Computed values

Hf$_3$NbC$_4$ [P4/mmm, no. 123], on the lattice of Hf3ZrC4 | r²SCAN | ρ(300 K) 27.3 μΩ cm
BaCu$_2$Se$_2$ [I4/mmm, no. 139] | PBEsol | average volume per atom 20.6 Å3/atom; vs observed: volume 21.52 Å³/atom (diffraction)
Ga2B4As3Sb3 [P3m1] | HSE06 | theoretical energy band gap 0.86 eV
ordered Ba$_{0.5}$Ca$_{0.5}$AgAs [P$\bar{3}$m1, no. 164], -2% biaxial strain in the (11-20) plane | revPBE0+SOC | average volume per atom 24.8 Å3/atom
Rh$_2$In$_2$Sn [P$\bar{3}$m1, no. 164] | PBEsol | density of states within about 0.2 eV of the Fermi energy 0.435 states/eV per atom | shear modulus (VRH average) 54.68 GPa | isotropic Young's modulus in the Voigt–Reuss–Hill (VRH) scheme 144.8 GPa | C11 208.0 GPa | C12 104.8 GPa | C13 96.12 GPa
Zr$_4$MgSiC$_2$ [P$\bar{6}$m2, no. 187] | PBEsol | frequency of the lowest Γ-point optical mode (negative values denote imaginary frequencies) 57.69 cm⁻¹
CaNbOsGa [F$\bar{4}$3m, no. 216] | PBEsol | frequency of the lowest Γ-point optical mode (negative values denote imaginary frequencies) 148.9 cm⁻¹ | birefringence n$_∥$ − n$_⊥$ relative to the optic axis 0.000
Sc$_4$SnC$_2$Se [P$\bar{6}$m2, no. 187] | HSE06 | theoretical energy band gap 0.00 eV